First-principles data

ZnGaPS [#160] by strained cells' levels (r2SCAN, without spin-orbit coupling) → conduction-band deformation potential 2.5 eV
LiMnP2O7 [#4] by r2SCAN+U → shear modulus 43 GPa, elastic modulus 105 GPa
VMnCoGa [P-43m] by r2SCAN+DMFT at 600 K with a fixed double counting, paramagnetic, with an assumed rate for phonons (remark: with mostly assumed scattering) → electrical resistivity at 600 K from dynamical mean-field theory 209 micro-ohm cm
AgCuHgSiTe4 [#82] by Boltzmann equation in r2SCAN → relative coherence contribution to the lattice thermal conductivity at room temperature (BTE, r2SCAN) 6.45 %, r2SCAN Boltzmann-transport lattice thermal conductivity anisotropy (highest/lowest direction) at room temperature 1.00, κ_lat along the lowest-conductivity axis (T = 300 K, BTE, r²SCAN) 1.27 W/m·K, mean relative phonon linewidth at room temperature (BTE, r2SCAN) 4.45 %, directionally averaged lattice thermal conductivity κL at room temperature from the r2SCAN phonon BTE 1.27 W/m·K
CuIn2AsS2 [#119], temperature: 300 by HSE06 → maximum directional lattice thermal conductivity κ_lat at room temperature (BTE with HSE06 force constants) 6.94 W/m·K, HSE06-BTE average κ_lat at room temperature with no isotope scattering 6.52 W/m·K, HSE06-BTE ratio of four-phonon to total scattering for heat-conducting modes at room temperature 18.5 %, mean free path above which phonons carry half of the heat at room temperature (Boltzmann transport, HSE06) 166.8 nm, a-axis lattice thermal conductivity at room temperature (BTE, HSE06) 6.94 W/m·K, lattice thermal conductivity κb at room temperature from HSE06 BTE calculations 6.94 W/m·K
Zr2NiGa3 [#8] by r²SCAN → shear modulus 76 GPa, elastic modulus 191 GPa
(010)-oriented Li2GeSe3 surface [#36] by r²SCAN → E_surf 0.29 J m-2
V4As3 [#12] by r²SCAN → max. atomic moment 1.68 μ_B, magnetization 0.00 T, magnitude of the spin polarization at the Fermi level 0.00 %
Sr2CuSi3 [Fmmm] by isotropic Eliashberg theory in r2SCAN → Tc (isotropic Migdal–Eliashberg) 0.0 K
NiAs-type MnSb [P63/mmc] by G0W0 from PBEsol → τe at 2 eV (G₀W₀, PBEsol starting point) 2.3 fs, electron IMFP at 2 eV from PBEsol-based G0W0 1.1 nm, electron IMFP at 5 eV from PBEsol-based G0W0 1.1 nm, PBEsol+G0W0 quasiparticle lifetime of holes 2 eV below the Fermi level 4.9 fs, inelastic mean free path λh for holes at 2 eV from one-shot GW with a PBEsol starting point 1.3 nm, λ_maj/λ_min for 2 eV electrons (G0W0/PBEsol) 7.3
Zr5Ge2Bi2 [Cmce] by r2SCAN+rVV10 → V/N 21.9 Å^3/atom
chalcopyrite CuAlS2 by PBEsol, at 300 K with vibrations → mean atomic volume at room temperature from the PBEsol functional with lattice vibrations 18.22 Å^3/atom; vs experiment: volume = 18.57 Å³/atom (diffraction)
VZn2 [Cmmm] by r2SCAN+rVV10 → shear modulus 72 GPa, elastic modulus 179 GPa
GaTaO4 [#12] by DD-RSH-CAM with spin-orbit coupling → calculated difference between the lowest direct and fundamental band gaps (E_dir − Eg) in DD-RSH-CAM 0.28 eV
Ag2In [#136] by r²SCAN → magnetization M 0.00 Bohr magnetons per atom
Sr2YNbO6 [P21/c], (001) surface by r²SCAN → E_surf 1.15 J m-2